First-principles data

According to LDA, the ordered Ga<sub>0.75</sub>Al<sub>0.25</sub>P<sub>0.75</sub>As<sub>0.25</sub> (010) surface in Cm (9.8 Å film) has an IP of 5.52 eV.
According to HSE06@PBE, the LiI (110) surface in Fm-3m (8.5 Å film) has an IP of 6.63 eV. As measured, LiI (Fm-3m) has an ionisation energy of 7.3 eV (photoemission threshold).
At the PBEsol level, the ordered LiCl<sub>0.5</sub>Br<sub>0.5</sub> (110) surface in P4/mmm (5.3 Å film) shows an IP of 6.81 eV.
According to HSE06, the (100) face of rutile (TiO<sub>2</sub>) (11.5 Å film) has an IP of 8.62 eV. When TiO2 (P42/mnm) is measured, the ionisation energy is 8 eV ((110) face).
At the HSE06@PBE level, the (11-20) surface of Mg2SSe in P3m1 (6.2 Å film) shows an IP of 6.78 eV.
At the PBE level, the AlSb (110) surface (6.6 Å film) shows an IP of 4.79 eV. In experiments on the (110) surface of AlSb (F-43m), the ionisation energy is 5.22 eV (single crystal, (110) face, 2e+17 carriers per cm³, 300 K, p-type, photoemission threshold).
At the HSE06@PBE level, the monoclinic Ga<sub>2</sub>O<sub>3</sub> (100) surface (11.9 Å film) shows an IP of 8.39 eV.
At the HSE06@PBE level, the (100) surface of HfO2 in Pca21 (10.5 Å film) shows an IP of 8.29 eV.
At the r²SCAN level, the (001) surface of rock-salt MgS in Fm-3m (7.8 Å film) shows an IP of 5.81 eV.
According to PBEsol, the ordered Ga<sub>0.75</sub>Al<sub>0.25</sub>As (11-20) surface in P3m1 (4.0 Å film) has an IP of 5.60 eV.
At the LAK level, a freestanding sheet of HgPbSeTe in P6<sub>3</sub>mc (2 layers) (remark: doubtful) shows an IP of 5.76 eV.
At the PBE level, the MnCdSeTe (11-20) surface in R3m (8.7 Å film) (remark: not the ground state) shows an IP of 4.71 eV.
At the PBE level, the InN (10-10) surface (12.4 Å film) shows an IP of 5.14 eV.
At the HSE06@PBE level, the wurtzite MgSe (10-10) surface (7.3 Å film) shows an IP of 6.95 eV.
According to PBEsol, the (10-10) surface of wurtzite ZnSe in P63mc (7.0 Å film) has an IP of 5.80 eV. When ZnSe (F-43m) is measured, the ionisation energy is 6.82 eV (vacuum-cleaved surface).
At the PBEsol level, the Ta<sub>2</sub>O<sub>5</sub> (100) surface in Pmmn (5.8 Å film) shows an IP of 6.11 eV.